Simulation summary

* FeF₂ (ferrous fluoride) (I4/mmm): HSE06 largest spin moment on one atom 3.708 μB [experimental value: FeF2 (rutile, P42/mnm): ordered moment 3.93 μB (single crystal, for Fe, high-energy nonresonant magnetic x-ray diffraction)]
* MoO₅P (C2/c), under 6 GPa: N12 largest spin moment on one atom 0.817 μB
* Mn₂SrTe₃ (P3̄m1): mTASK (remark: not the ground state) largest spin moment on one atom 4.655 μB
* Cu₂CoSnS₄ (CCoTS) (Fmm2): WC largest spin moment on one atom 1.805 μB
* 2H-cuprous chromite, -0.75% (0001) biaxial strain: TM largest spin moment on one atom 2.809 μB [experimental value: CuCrO2 (R-3m): ordered moment 2.8 μB (for Cr, give or take 0.2, the largest moment of an elliptical helix, at 5 K, by neutron diffraction, on a single crystal)]
* EuO₆SrTi₂ (I4̄2m), under 6 GPa: HSE06 largest spin moment on one atom 6.612 μB
* GdO₂ (C2/m): MVS largest spin moment on one atom 6.748 μB
* BiFeNbO₆Sr (R3): PBEsol largest spin moment on one atom 3.480 μB